Calculated properties

Calculations on ordered Ga0.125Al0.875P [Pm] (ε_[010] = +2%, uniaxial) with LAK yield a calculated band gap of 2.27 eV.

With LDA, we obtain for YNbO4 (yttrium niobate) [P-4m2] (at 6 gigapascals) a calculated band gap of 1.65 eV. Experiment gives YNbO4 (C2/c) at ambient pressure an optical gap of 4.3 eV (luminescence excitation spectrum).

With rVV10, we obtain for SnGeTe2 [P4mm] a calculated band gap of 0.00 eV.

Calculations on ordered In0.25Ga0.75S [P3m1] (ε_[1-100] = +3%, uniaxial) with HSE06@PBE yield a calculated band gap of 1.73 eV.

Calculations on MgHgS2 [P-4m2] (-1.2% biaxial strain in the (001) plane) with HSE06@PBE yield a calculated band gap of 2.12 eV.

With HSE06, we obtain for B2NAs [P-6m2] a calculated band gap of 0.65 eV.

Calculations on ScSbO3 [R3m] with r2SCAN yield a calculated band gap of 3.89 eV.

With r2SCAN, we obtain for pyrochlore lead pyrotantalate [Fd-3m] (at 6 gigapascals) a calculated band gap of 1.75 eV.

Calculations on hexagonal close-packed ruthenium metal (at 7.5 gigapascals) with MS2 yield a calculated band gap of 0.00 eV. Experiment gives Ru (hexagonal, P63/mmc) at ambient pressure a band gap of 0 eV (a metal, no gap).

Calculations on ScSb3Se4Te2 [R3m] (ε_[0001] = -1%, uniaxial) with LDA (remark: doubtful: the gap is so narrow that the bands may be crossed or inverted) yield a calculated band gap of 0.13 eV.

Calculations on marcasite iron(II) disulfide [Pnnm] with GW (G0W0@PBE) yield a calculated band gap of 0.69 eV.

With PBEsol, we obtain for ordered GaP0.5As0.5 [F-43m] a calculated band gap of 0.96 eV. Measurements on GaP0.5As0.5 (alloy, F-43m) find a band gap of 2.0 eV (300 K).